r²SCAN+U run on rhombohedral RbNa2NpCl6 (R3, #146) finished: mean atomic volume = 30 A^3/atom
r2SCAN run on monoclinic Li3Pm2SmS6 (C2/m, #12) finished: mean atomic volume = 22 A^3/atom
r2SCAN run on monoclinic Fe6BP (C2, #5) finished: mean atomic volume = 11 A^3/atom
r2SCAN run on tetragonal Pm4SmN5 (I4, #79) finished: mean atomic volume = 17 A^3/atom
r²SCAN+rVV10 run on monoclinic S5I2O18 (C2/c, #15) finished: mean atomic volume = 14 A^3/atom
r2SCAN run on Na3GaRh2O6 (C2/m) finished: mean atomic volume = 11 A^3/atom
r2SCAN run on tetragonal Y5Al3 (I4/mcm, #140) finished: mean atomic volume = 27 A^3/atom
r2SCAN run on hexagonal Li3Ta7O19 (P6_3/m, #176) finished: mean atomic volume = 12 A^3/atom
r²SCAN+rVV10 run on triclinic Cs7NbIn3As5 (P-1, #2) finished: mean atomic volume = 39 A^3/atom [experiment: volume 38.95 Å³/atom (diffraction)]
r²SCAN+U+rVV10 run on rhombohedral Li3Tl3MnCl8 (R-3m, #166) finished: mean atomic volume = 24 A^3/atom
r²SCAN+U+rVV10 run on triclinic Na2CrSnBr6 (P1, #1) finished: mean atomic volume = 29 A^3/atom
r2SCAN run on hexagonal SrPuN2 (P6_3/mmc, #194) finished: mean atomic volume = 16 A^3/atom